Mg₂Cd₃Se₅ (space group No. 119), bismuth atom occupying a selenium lattice site (site 1 of 3), 1 in every 25 substituted / r2SCAN+rVV10 / calculated widest gap near the Fermi level 0.935 eV / calculated gap between filled and empty levels 0.000 eV
HfPtAl (space group No. 189), (101̄0) surface, 12.3 Å thick film / r²SCAN / density of states within about 0.2 eV of the Fermi level 0.470 states/eV per atom
Zn2AlGa3Se8 (space group R-3m) / GGA-PBEsol / bulk modulus 71 GPa
orthorhombic SiSe₂, copper atom occupying a silicon lattice site, 1 in every 12 substituted / vdW-DF2 (remark: doubtful: it includes the strain energy of another functional's geometry) / substitution energy 2.44 eV
YB6 (space group Pm-3m), Ir substituting for Y, 1 in 4 / r²SCAN / substitution energy 5.30 eV
MnTe₂ (space group No. 164), freestanding sheet, 2-layer-thick film / r2SCAN+rVV10 / density of states within about 0.2 eV of the Fermi level 0.412 states/eV per atom / spin polarisation near the Fermi level 71.30 % / largest spin moment on one atom 3.696 μB / orbital moment of the most magnetic element 0.061 μB
Ca₄IrO₆ (space group No. 167), silver atom occupying an iridium lattice site, 1 in every 4 substituted / r2SCAN+rVV10 (remark: doubtful: the cell isn't fully relaxed) / calculated widest gap near the Fermi level 2.771 eV / calculated gap between filled and empty levels 0.000 eV
K₂S₂O₅ (space group No. 11) / r²SCAN / volume 17.6 Å³/atom; vs measured: volume 17.50 Å³/atom (diffraction)